Simulation summary

[PBEsol] ordered GaP0.125As0.875 [Fmm2], neutral Ga-on-As antisite defect (Ga_As) (site 2 of 3), 32 atoms per supercell, pure elements as reference (remark: doubtful: the k-mesh, or the interpolation on it, may be too coarse): energy of formation = 1.76 eV
[PBEsol+U] MnNaK2Cl6 [I4/m], Ba dopant on a K site (Ba_K), 1-in-6 replacement: cell spin magnetic moment = 13 μ_B, maximum local spin moment = 4.348 μ_B
[MACE-MPA-0 (machine-learned potential)] ZnCu3Ca2 [P6_3/mmc]: volume = 18.3 A^3/atom
[PBEsol] NiPd3 [P6_3/mmc]: volume = 13.7 A^3/atom
[HSE06] Eu2PBr [R-3m]: maximum local spin moment = 6.909 μ_B
[LDA] TiNi [Pnma], (010)-oriented surface, 4.1 Å slab: vacuum work function = 4.12 eV
[SevenNet-l3i5 (machine-learned potential)] Ta6Mo [I4/mmm]: volume = 17.9 A^3/atom
[PBEsol] OsCoF6 [R-3], Au dopant on a Co site (Au_Co), 1-in-4 replacement (remark: doubtful: two programs disagree under PBEsol): cell spin magnetic moment = 18 μ_B
[r²SCAN-L] UB2 [P6/mmm], Nb substituting for U, 1 in 12: near-Fermi-level density of states (DOS, window half-width ≈ 0.4 eV) = 0.962 states/eV per atom
[r²SCAN+D3(BJ)] MoBa3O6 [C2/m], (010)-oriented surface, 6.0 Å slab: electron affinity (EA) = 1.41 eV
[HSE06] Ga2In3As2Sb3 [R3m], (11-20)-oriented surface, 6.6 Å slab: electron affinity (EA) = 4.32 eV
[r2SCAN] La3PAs2 [Immm], (001) surface, 12.9 Å film: ionization potential (IP) = 3.49 eV
[r2SCAN] Al3Rh2Ru [P4/mmm], neutral Al vacancy (V_Al) (14-fold site), 24 atoms per supercell, pure elements as reference (remark: doubtful): energy of formation = 4.30 eV
[LDA] wolframite-type MoMgO4 [P2/c]: harmonic mean of the directional hole effective masses = 2.790 m_0
[mBJ] RhInF6 [R-3], Ru dopant on a Rh site (Ru_Rh), 1-in-4 replacement: theoretical largest energy gap near the Fermi level = 2.757 eV, theoretical HOMO-LUMO energy gap ΔE_HL = 2.757 eV
[HLE16] Pd2GeO6 [C2/m], two-dimensional structure, thickness of 2 layers: harmonic mean of the directional hole effective masses = 3.281 m_0
[rev-vdW-DF2+U] MnRbO2 [P-1], N dopant on an O site (N_O) (site 4 of 6), 1-in-12 replacement (remark: not the ground state): cell spin magnetic moment = 23 μ_B, maximum local spin moment = 3.875 μ_B
[PBEsol] Zn3GeSb4 [I-42m], neutral C interstitial (C_i), 32 atoms per supercell, pure elements as reference: energy of formation = 2.84 eV
[r²SCAN+SOC] Ag2Pd9Pt [P4/mmm], Cd dopant on an Ag site (Cd_Ag), 1-in-4 replacement (remark: doubtful: it includes the strain energy of another functional's geometry): substitution energy E_sub = -1.08 eV
[HSE06] SiTe2, Sb substituting for Si in a sheet, 1 in 8: theoretical largest energy gap near the Fermi level = 1.208 eV, theoretical HOMO-LUMO energy gap ΔE_HL = 0.000 eV
[PBEsol] Zr3O [R-3c]: volume = 17.5 A^3/atom [measured: volume = 17.83 Å³/atom (diffraction)]
[HSE06] BaPdIn [C2/m]: near-Fermi-level density of states (DOS, window half-width ≈ 0.2 eV) = 0.556 states/eV per atom
[LDA+U] PbMnTeO6 [P312] (remark: not the ground state): electron band mass = 0.85 m_0
[BEEF-vdW] AgLiTl2IBrCl2 [Pmm2]: highest Gamma-point phonon wavenumber of the calculated cell = 284.4 cm^-1